First-principles data

DD-RSH-CAM with spin-orbit coupling run on Rb2SbBrCl4 (space group Cm, #8) finished: theoretical E_gap = 5.5 eV
HSE06 hybrid DFT run on InGeTe (space group R-3m, #166) finished: theoretical E_gap = 0.0 eV
HSE06 hybrid DFT run on LiMnP (space group P4/nmm, #129) finished: theoretical E_gap = 1.4 eV
r2SCAN meta-GGA run on C15 YPt2 finished: theoretical E_gap = 0.0 eV [measured: band gap = 0 eV (C15, a metal, no gap)]
DD-r²SCANH with spin-orbit coupling run on Cs2SrI2Cl2 (space group I4/mmm, #139) finished: theoretical E_gap = 6.6 eV
HSE06 hybrid DFT run on LiPbCu2F7 (space group Cc, #9) finished: theoretical E_gap = 4.4 eV
DFT (PBE) run on YBi2O4Br (space group P4/mmm) finished: theoretical E_gap = 1.4 eV
r²SCAN+U run on CoVCl6 (space group R3, #146) finished: theoretical E_gap = 1.0 eV
r2SCAN meta-GGA run on RbCaHfF7 (space group Cmcm, #63) finished: theoretical E_gap = 7.4 eV
r2SCAN meta-GGA run on Sr3LaCrTc3O12 (space group P1, #1) finished: theoretical E_gap = 1.2 eV
r2SCAN meta-GGA run on Th2Co12Ni5 (space group R-3m, #166) finished: theoretical E_gap = 0.0 eV
HSE06 hybrid DFT run on RbTaN2 (space group I-42d, #122) finished: theoretical E_gap = 3.5 eV [measured: RbTaN2 (Pbca): band gap = 2.5 eV (powder, diffuse reflectance)]
r²SCAN+U run on CeBe3Ta4O12 (space group P-1, #2) finished: theoretical E_gap = 0.0 eV
r2SCAN meta-GGA run on Ag2BiCu2Pd2O8 (space group Fmmm, #69) finished: theoretical E_gap = 0.0 eV
r2SCAN meta-GGA run on Lu3AsTe2Cl2 (space group Cmmm, #65) finished: theoretical E_gap = 0.6 eV
PBE0 run on zabuyelite (lithium carbonate) (space group C2/c, #15) finished: theoretical E_gap = 8.1 eV [measured: optical gap = 7.5 eV (roughly, between 7.1 and 7.6 eV by the onset's assumed shape, at 295 K, by reflection electron energy loss spectroscopy)]
r2SCAN meta-GGA run on RbNiFeF6 (space group Imma, #74) finished: theoretical E_gap = 1.0 eV
r2SCAN meta-GGA run on Eu2BiAs (space group P63/mmc) finished: theoretical E_gap = 0.0 eV
r²SCAN+rVV10 run on LiDySe2 (space group R-3m, #166) (remark: 4f levels left out) finished: theoretical E_gap = 1.9 eV
HSE06 hybrid DFT run on lutetium oxyhydride (space group F-43m, #216) finished: theoretical E_gap = 5.0 eV
an optimally tuned hybrid with spin-orbit coupling run on vacancy-ordered double perovskite cesium titanium bromide finished: theoretical E_gap = 4.0 eV [measured: optical gap = 1.76 eV (diffuse reflectance)]
HSE06 hybrid DFT run on Sr2CoH5 (space group I4mm, #107) finished: theoretical E_gap = 0.9 eV
r2SCAN meta-GGA run on Sr2MnPdSi (space group Cmcm, #63) finished: theoretical E_gap = 0.0 eV
r2SCAN meta-GGA run on TlBeCl3 (space group Pnma, #62) finished: theoretical E_gap = 3.0 eV